| Compound | Space group | Case | Functional | Remark | Atomic volume [A^3/atom] | experimental value |
|---|---|---|---|---|---|---|
| W₃Ag | P2/m | under biaxial strain of +2% in the (010) plane | PET-OMAD-S (machine-learned potential) | - | 16.2 | - |
| Sn3SeTe2 | I4/mmm | - | PBEsol | - | 29.5 | - |
| CoPdNi | I4mm | - | EAM (force field) | - | 12.5 | - |
| diamond-cubic germanium | Fd3̄m | - | PBEsol | - | 23.0 | volume 22.63 Å³/atom (diffraction) |
| B2 RuAl | Pm-3m | - | PBEsol | - | 13.2 | volume 13.39 Å³/atom (diffraction) |
| ordered PbS₀.₅Se₀.₅ | R3̄m | - | PBE | - | 28.5 | - |
| ZnBiF₆ | R3̄ | uniaxial strain ∥ [0001]: -2.4% | PET-MAD-S 1.6 (machine-learned potential) | doubtful: it relaxed to a cell whose proportions differ from the given one's by over 8% | 14.7 | - |
| 2H-tungsten diselenide | - | under biaxial strain of +2.4% in the (0001) plane | PET-OMAD-S+D3(BJ) (machine-learned potential) | - | 19.5 | unstrained WSe2 (P63/mmc): volume 20.26 Å³/atom (diffraction) |
| silicon dioxide | P6₂22 | - | PBE+D3 | - | 13.8 | volume 13.23 Å³/atom (diffraction) |
| LiFeF3 | P213 | - | revPBE | - | 11.9 | - |
| ZrTiO4 | I-4m2 | - | LDA | - | 12.5 | - |
| BAlN2 | P3m1 | - | PET-OMat-S (machine-learned potential) | - | 8.3 | - |